First-principles data

In experiments on FePt (P4/mmm), the ordered moment is 2.8 μB (for Fe, by neutron diffraction, on a bulk sample). DFT-r2SCAN gives L10 FePt [P4/mmm] (at 8 GPa) a density of states within about 0.2 eV of the Fermi level of 0.544 states/eV per atom, a mean Fermi velocity of 5.938 10⁵ m/s, a spin polarisation near the Fermi level of -53.01 % and a largest spin moment on one atom of 3.297 μB. WC predicts that a free-standing 2D crystal of MoReSe4 (+1% uniaxial strain along the shortest lattice vector, other dimensions fixed) has a density of states within about 0.2 eV of the Fermi level of 0.450 states/eV per atom, an energy relative to the unstrained cell of 1.123 meV/atom and a uniaxial stress, positive in tension of 0.888 N/m. DFT-HSE06 predicts that Sc5Pt4Sn [P4/mmm] has a density of states within about 0.2 eV of the Fermi level of 0.371 states/eV per atom. DFT-r2SCAN gives Sc5C [R-3m] (+3% shear, axes [11-20] and [1-100]) a density of states within about 0.2 eV of the Fermi level of 1.367 states/eV per atom, an energy relative to the unstrained cell of 2.662 meV/atom and a shear stress of 1.316 GPa.